{"formula": "Bi14 Mo5 O36", "sg": "C2, #5", "xc": "DFT (r2SCAN)", "bulk modulus [GPa]": 73}
{"formula": "Au1 Cu4 Zn1", "sg": "C2/m, #12", "xc": "DFT (r2SCAN)", "mean atomic volume [Å3/atom]": 12.8}
{"formula": "B1 Nb5 Si3", "sg": "P63/mcm, #193", "case": "(0001) face", "xc": "DFT-PBEsol", "work function Φ [eV]": 3.63}
{"formula": "Al2 Zn1", "sg": "P-3m1, #164", "case": "interstitial H", "xc": "DFT (r2SCAN)", "interstitial hydrogen binding energy [eV]": -0.75, "partial atomic volume of a single added H atom [Å^3]": 3.4, "change in total magnetic moment of the cell on adding one H atom [μ_B]": 0.00}
{"formula": "Ag2ZnSiSe3S", "sg": "Cm", "xc": "HSE06+D3", "calculated E_g^dir [eV]": 1.77, "calculated band gap including spin-orbit coupling [eV]": 1.67, "mass density [g cm⁻³]": 5.36, "decomposition energy (negative if stable) [meV atom⁻¹]": 49}
{"formula": "Cs1 F7 Sb2", "sg": "C2/c, #15", "xc": "r2SCAN+rVV10", "mass density [g cm⁻³]": 4.88, "decomposition energy (negative if stable) [meV atom⁻¹]": -10, "E_coh [eV atom⁻¹]": 3.96}
{"formula": "La3 N1 Zn1", "sg": "Pm-3m, #221", "xc": "DFT (r2SCAN)", "mean atomic volume [Å3/atom]": 26.2}
{"formula": "Mo1 O6 Sb2", "sg": "Fmm2, #42", "xc": "r2SCAN+rVV10", "mean atomic volume [Å3/atom]": 14.0, "measured": "Mo1 O6 Sb2 (P-1): volume = 14.05 Å³/atom (diffraction)"}
{"formula": "Bi16 Ca1 O48 Sr7", "sg": "P-31m, #162", "xc": "hybrid DFT (HSE06)", "calculated band gap [eV]": 2.91}
{"formula": "Ga2 Se2 Te1", "sg": "I41md, #109", "xc": "DFT (r2SCAN)", "shear modulus G [GPa]": 19, "Young's modulus (Y) [GPa]": 45}
{"formula": "Ruddlesden–Popper Sr3Ti2O7", "sg": "I4/mmm", "case": "ion: Cu, by: interstitial, directions: 1", "xc": "a search for hops corrected in HSE06 (with a learned potential, which alone relaxed some or all structures)", "copper interstitial migration energy along the most favorable pathway (HSE06) [eV]": 0.207}
{"formula": "Cr1 Li24 Nb7 O32", "sg": "Cm, #8", "xc": "DFT (r2SCAN)", "remark": "the magnetic order is undecided", "maximum magnetic moment on an individual atom [μ_B]": 0.82, "magnetisation μ_0M [T]": 0.02, "ferromagnetic stabilization energy relative to the lowest competing magnetic order [meV per magnetic atom]": 0.0}
{"formula": "La1 O4 Y1", "sg": "P21/m, #11", "xc": "DFT (r2SCAN)", "shear modulus G [GPa]": 56, "Young's modulus (Y) [GPa]": 142}
{"formula": "α2-Ti3Ga", "xc": "r2SCAN+rVV10", "bulk modulus [GPa]": 128}
{"formula": "In24 O72 Rh1 Si23", "sg": "C2, #5", "xc": "hybrid DFT (HSE06)", "calculated band gap [eV]": 2.02}
{"formula": "B2 Hf1 O6 Zn1", "sg": "R-3, #148", "xc": "r2SCAN+rVV10", "shear modulus G [GPa]": 77, "Young's modulus (Y) [GPa]": 202}